DFT results

- Rb₂PuCl₆ (rubidium plutonium chloride) (space group #164), (10-10) facet, 12.5 Å thick layer: DFT-HSE06 calculated E_gap 2.78 eV
- FePdNi4 (space group C2/m), (100) surface, 11.3 Å film: DFT-r2SCAN calculated E_gap 0.00 eV
- Ba₂NiP (barium nickel phosphide) (space group #160), (11-20) facet, 8.2 Å thick layer: mBEEF calculated E_gap 0.00 eV
- ordered Ge₀.₇₅Si₀.₂₅ (space group #25), (010) facet, d_slab = 6.5 Å, hydrogen termination: DFT-HSE06 calculated E_gap 1.47 eV
- Fe₅Co₆Si (iron cobalt silicide) (space group #71): HSE12s calculated E_gap 0.00 eV
- Ta-W compound Ta₄W₅ (space group #139), (101) facet, 12.1 Å thick layer: DFT-HSE06 calculated E_gap 0.00 eV
- Sc-Rh-Ga compound Sc₅RhGa₄ (space group #123), (110) facet, 9.3 Å thick layer: HSE12 calculated E_gap 0.00 eV
- Ir₂AuSi₂ (iridium gold silicide) (space group #139), (101) facet, 10.4 Å thick layer: DFT-HSE06 calculated E_gap 0.00 eV
- SnHg₃S₄ (tin mercury sulfide) (space group #121), (100) facet, 15.0 Å thick layer: DFT-PBEsol calculated E_gap 0.42 eV
- Mn₃Cu₄Ge₂ (manganese copper germanide), (10-10) surface slab, thickness ≈ 12 Å, indices referred to the ordered cell, Au substituted for the outermost Cu: DFT-HSE06 calculated E_gap 0.00 eV
- Ba-Ag-Zn-Ga compound BaAgZn₂Ga (space group #5): AM05 calculated E_gap 0.00 eV
- Fe-Pt-Ni compound Fe₄Pt₃Ni (space group #123), (110) facet, 3.8 Å thick layer: DFT-r2SCAN calculated E_gap 0.00 eV
- TiRhPtZn (space group I-4m2), (100) surface, 10.0 Å film: HISS calculated E_gap 0.00 eV
- CrIrGa2 (space group Fm-3m), (110) surface, 4.3 Å film: DFT (LDA) calculated E_gap 0.00 eV
- TaMo₂C (tantalum molybdenum carbide) (space group #194), (11-20) facet, 4.5 Å thick layer: DFT-HSE06 calculated E_gap 0.00 eV
- MgSiSbAs (space group I212121): ωB97X calculated E_gap 5.39 eV
- La₆Sn₃O₂ (lanthanum tin oxide) (space group #139), (101) facet, 14.3 Å thick layer: DFT-HSE06 calculated E_gap 0.00 eV
- Nb-Ni-Al compound NbNi₂Al (space group #123), (110) facet, 17.6 Å thick layer: optB88-vdW calculated E_gap 0.00 eV [measured: bulk NbNi2Al (Fm-3m): band gap = 0 eV (a metal, no gap)]
- SrS₃ (strontium sulfide), (100) surface slab, t ≈ 13 Å, outermost S atoms replaced with Se: DFT-HSE06 calculated E_gap 2.32 eV
- SrHSBr (space group #186), (11-20) facet, 4.7 Å thick layer: DFT-HSE06 calculated E_gap 4.82 eV
- Sr-Rh-Ag compound Sr₄RhAg (space group #15): DFT-HSE06 calculated E_gap 0.00 eV
- BaScAuSe3 (space group P21/m), (010) surface, 10.2 Å film: DFT-r2SCAN calculated E_gap 1.25 eV
- La3In2Ga2 (space group C2/m), (010) surface, 8.3 Å film: DFT-r2SCAN calculated E_gap 0.00 eV
- Y2C electride (space group R-3m), (10-11) surface, 6.1 Å film: DFT-PBEsol calculated E_gap 0.00 eV [measured: bulk Y2C (R-3m): band gap = 0 eV (metallic, no gap)]
- LaCuGe₂ (lanthanum copper germanide) (space group #63): DFT-HSE06 calculated E_gap 0.00 eV
- Au-Cu-Ga compound Au₃Cu₃Ga (space group #176): DFT-PBEsol calculated E_gap 0.00 eV
- CaAu₂GeS₄ (space group #23): DFT-HSE06 calculated E_gap 2.03 eV
- Sc-Au-Cu compound Sc₃Au₂Cu (space group #123), (101) facet, 12.6 Å thick layer: DFT-HSE06 calculated E_gap 0.00 eV
- Ca-Y-Ru compound CaY₂Ru, (110) surface slab, thickness t ≈ 10 Å (ordered-cell indices): DFT-PBEsol calculated E_gap 0.00 eV
- Pd3Au (space group I4/mmm), (100) surface, 7.9 Å film: DFT-HSE06 calculated E_gap 0.00 eV
- Cs2UI4Br2 (space group I4/mmm): DFT-PBEsol (remark: doubtful: the gap is so narrow that the bands may be crossed or inverted) calculated E_gap 0.04 eV
- Pd₃C (palladium carbide) (space group #167): PBEsol+DMFT calculated E_gap 0.00 eV